{"compound": "fcc rhodium", "system": "neutral oxygen interstitial (O_i), 27 atoms per supercell", "method": "DFT-PBEsol", "largest shift of a host atom [Å]": 0.222}
{"compound": "D03-ordered triiron aluminide", "method": "DFT-PBE", "net magnetic moment [μB/atom]": 1.50, "lab value": "saturation moment per atom 1.3 μB"}
{"compound": "ordered Hf0.25Zr0.25Ti0.5S2", "space_group": "#156", "system": "neutral hydrogen interstitial (H_i), 36 atoms per supercell", "method": "DFT-HSE06", "remark": "doubtful", "net spin moment of the cell [μB]": 0.500, "largest spin moment on one atom [μB]": 0.211}
{"compound": "rock-salt HfN", "space_group": "Fm-3m", "method": "DFT-PBE", "lattice constant a [Å]": 4.534, "density [g/cm³]": 13.71, "mean distance to the nearest neighbour [Å]": 2.267, "shortest distance between two atoms [Å]": 2.267, "lab value": "a = 4.52 Å (experimental value quoted from Structure Reports), density 14 g/cm³"}